Simulation summary

rev-vdW-DF2 predicts that Ge2BiSbTe5 in R3m (-1.6% biaxial strain in the (0001) plane) has an E(ε) − E(0) of 4.235 meV atom⁻¹ and an average in-plane stress (tensile positive) of -1.296 GPa. GFN1-xTB (tight binding) gives boron nitride in Fmm2, No. 42 (+1.2% isotropic strain within the (010) plane) a lowest zone-center optical phonon frequency (negative if imaginary) of 646.9 cm^-1. GGA-PBE predicts that an ultrathin sheet of tungsten disulphide (in the unit cell of WSe₂) has a lowest zone-center optical phonon frequency (negative if imaginary) of 268.3 cm^-1. r²SCAN predicts that ScGaAl2N4 in Pm has a lowest zone-center optical phonon frequency (negative if imaginary) of 152.9 cm^-1, a relative permittivity ε_r (electronic contribution, averaged over directions) of 5.113 and a static refractive index n(0) averaged over directions of 2.261. LDA gives CeOSbZn in P4/nmm, No. 129 a V/N of 19 Å3/atom. GGA-PBE predicts that Pb₂SSe in P4/mmm, No. 123 has a formation energy per atom of -0.5 eV/atom. GGA-PBEsol gives Y-123 (Ba₂Cu₃O₇Y) (-1.5% isotropic strain within the (010) plane) a maximum first-shell bond length around yttrium of 2.387 Å and a strain perpendicular to the (010) plane of 1.298 %. In the lab, SrTiO3 (Pm-3m) shows a volume of 11.85 Å³/atom (diffraction). LDA predicts that SrTiO3 in P63/mmc has a V/N of 12 Å3/atom.